Calculated properties

NOP (No. 145) by mTASK → calculated direct band gap 7.794 eV
CN₄Zr₂ (No. 164) by PBEsol → mh* (harmonic average over directions) 2.625 m_e, Hill-averaged shear modulus GH 33.37 GPa, VRH Young's modulus 93.96 GPa, elastic stiffness c11 230.2 GPa, elastic stiffness c12 146.8 GPa
SrPdSi3 (I4mm) by PET-OMAD-S (machine-learned potential) → elastic stiffness c44 55.37 GPa, Poisson's ratio (Voigt–Reuss–Hill average) 0.294, longitudinal sound velocity vl (polycrystalline) 5.373 km s⁻¹, speed of sound (shear waves, polycrystal) 2.901 km s⁻¹, elastic Debye temperature θD 366.7 K [measured: Debye temperature = 359 K (polycrystal, calorimetric, low-temperature heat capacity)]
GeNb₄V (No. 38) by HSE06 → calculated bandgap energy 0.00 eV